L12 ScGa3 in Pm-3m
functional: AM05
bulk modulus: 83 GPa

BaSrTi₂O₆ (BST50) in P4/mmm, -0.75% uniaxial strain along [001]
functional: rigid-ion Morse (force field)
lowest optical phonon at the zone centre (negative if imaginary): 118.1 cm⁻¹

4H-SnSe2 in P63mc, -3% biaxial strain in the (0001) plane
functional: MACE-MPA-0+D3(BJ) (machine-learned potential)
volume: 25 Å³/atom
experiment: unstrained SnSe2 (P-3m1): volume = 25.64 Å³/atom (diffraction)

Ni₃Co₄Fe₇ in Pm
functional: EAM (force field)
volume: 11 Å³/atom